Task: estimate the r2SCAN meta-GGA result for a (11-22)-oriented CeIr<sub>2</sub>B surface [P6<sub>2</sub>22, No. 180].
Answer: WF 3.46 eV

Task: estimate the r2SCAN meta-GGA result for YMoN2 [Pnma].
Answer: formation energy per atom -1.31 eV per atom

Q: What does r2SCAN+U+rVV10 give for arupite (Ni<sub>3</sub>(PO<sub>4</sub>)<sub>2</sub>·8H<sub>2</sub>O)?
A: The atomic volume is 7.7 Å³ per atom.
Experiment gives it a volume of 7.99 Å³/atom (298 K, diffraction).

Q: What does r2SCAN meta-GGA give for the (001) surface of Fe2Al13 [P-1]?
A: The specific surface energy is 1.17 J/m².

Task: estimate the r2SCAN meta-GGA result for CuBe<sub>2</sub>GaTe<sub>4</sub> [I-4, No. 82] (elements: metals).
Answer: minimum anti-site pair energy 0.25 eV

Task: estimate the r2SCAN meta-GGA result for CrIr<sub>3</sub> [Pm-3m, No. 221].
Answer: density 18.93 g/cm3, E<sub>compound</sub> − E<sub>competing</sub> phases -38 meV/atom, cohesive energy 6.46 eV per atom and D(E<sub>F</sub>) 0.70 per eV per atom

Task: estimate the HSE06 hybrid DFT result for Bi<sub>2</sub>SnSe<sub>4</sub> [R-3m, No. 166] (remark: without spin-orbit coupling).
Answer: computed band gap 0.57 eV

Q: What does r2SCAN meta-GGA give for V<sub>16</sub>NSe<sub>15</sub> [Cm, No. 8]?
A: The density is 5.88 g/cm3, the E<sub>compound</sub> − E<sub>competing</sub> phases is 78 meV/atom and the cohesive energy is 4.67 eV per atom.

Q: What does HSE06 hybrid DFT give for Sr<sub>7</sub>CoRh<sub>8</sub>Te<sub>8</sub>O<sub>48</sub> [P1, No. 1]?
A: The formation energy per atom is -1.42 eV per atom.

Q: What does band alignment (HSE06, as a correction to r2SCAN+rVV10) give for a (001)-oriented Cu<sub>2</sub>CdSiTeSe<sub>3</sub> surface [Cm, No. 8] (remark: from the mean of two faces 0.3 eV apart)?
A: The minimum band offset relative to silicon (HSE06) is -0.28 eV, the hole barrier height from Si (HSE06, most stable facet) is -0.28 eV and the CBO vs Si (HSE06, most stable facet) is 0.57 eV.

Q: What does r2SCAN meta-GGA give for YCoGa5 [P4/mmm]?
A: The formation energy per atom is -0.45 eV per atom.

Task: estimate the r2SCAN meta-GGA result for a (105)-oriented Th<sub>5</sub>AsSe<sub>4</sub> surface [Immm, No. 71].
Answer: WF 2.69 eV

Task: estimate the HSE06 hybrid DFT result for Ga<sub>2</sub>GeS [I-42d, No. 122].
Answer: computed direct band gap 1.64 eV and computed energy gap including spin-orbit interaction 1.62 eV

Q: What does r2SCAN meta-GGA give for a (100)-oriented BaIn<sub>2</sub> surface [Imma, No. 74] (slab: large)?
A: The O adsorption energy (r2SCAN) is -1.36 eV.

Q: What does r2SCAN+rVV10 give for LuScO2 [R-3m]?
A: The atomic volume is 15.7 Å³ per atom.

Q: What does r2SCAN+rVV10 give for rock-salt SrS [Fm-3m]?
A: The elongation of the Wulff shape is 1, the equilibrium morphology flatness is 1, the surface area fraction of the dominant form on the equilibrium crystal shape is 100 %, the weighted surface energy of the Wulff shape is 0.57 J/m², the formation energy of a 5 nm nanoparticle is -2.347 eV per atom and the equilibrium morphology sphericity is 0.806.

Q: What does r2SCAN meta-GGA give for Y<sub>5</sub>Re<sub>2</sub>O<sub>12</sub> [C2/m, No. 12]?
A: The elongation of the Wulff shape is 1.19, the equilibrium morphology flatness is 1.2, the surface area fraction of the dominant form on the equilibrium crystal shape is 52 %, the weighted surface energy of the Wulff shape is 1.20 J/m², the formation energy of a 5 nm nanoparticle is -3.052 eV per atom and the equilibrium morphology sphericity is 0.89.

Task: estimate the r2SCAN meta-GGA result for GdFeSi [P4/nmm, No. 129].
Answer: average energy of a set of vacancies 2.17 eV

Q: What does RPBE give for the (001) surface of CsAsSe3 [P21] (remark: relaxed again to a b axis 24% longer than its try's)?
A: The DFT (RPBE) adsorption energy for H* is 0.94 eV.

Q: What does r2SCAN meta-GGA give for a (110)-oriented τ-MnAl surface [P4/mmm, No. 123]?
A: The specific surface energy is 1.79 J/m².

Task: estimate the r2SCAN meta-GGA result for a (11-20)-oriented La<sub>3</sub>NiPt surface [R3, No. 146] (no spin).
Answer: specific surface energy 0.81 J/m²

Q: What does r2SCAN+U give for Cu<sub>3</sub>VO<sub>6</sub> [Cmc2<sub>1</sub>, No. 36]?
A: The magnetic moment is 0.00 μB per atom.

Task: estimate the r2SCAN meta-GGA result for Ta<sub>3</sub>C<sub>2</sub> [P-3m1, No. 164].
Answer: atomic volume 12.8 Å³ per atom

Q: What does r2SCAN meta-GGA give for a (001)-oriented HfTa<sub>4</sub>C<sub>5</sub> surface [I4/m, No. 87]?
A: The specific surface energy is 1.77 J/m².